trigonal MgCdHg₂Se₄ (P3m1); r2SCAN meta-GGA; lattice constant a: 4.329 Å; lattice constant c: 14.09 Å; density: 6.202 g/cm³; mean distance to the nearest neighbour: 2.636 Å
triclinic CaAuF₅ (P1̄); r2SCAN meta-GGA; lattice constant a: 4.290 Å; lattice constant c: 5.957 Å; density: 4.643 g/cm³; mean distance to the nearest neighbour: 1.990 Å; shortest distance from F to its first shell of neighbours: 1.925 Å; longest distance from F to its first shell of neighbours: 2.145 Å
BaCu2O2 (I41/amd); HSE06 hybrid DFT; lattice constant a: 5.753 Å; lattice constant c: 10.05 Å; density: 5.920 g/cm³; mean distance to the nearest neighbour: 1.994 Å; mean distance from Cu to its 2 nearest neighbours: 1.835 Å [measured: a = 5.722, c = 10.064 Å (diffraction)]
cubic AcSeCl (F4̄3m); r2SCAN meta-GGA; lattice constant a: 7.235 Å; density: 5.989 g/cm³; mean distance to the nearest neighbour: 3.133 Å; mean distance from Se to its 4 nearest neighbours: 3.133 Å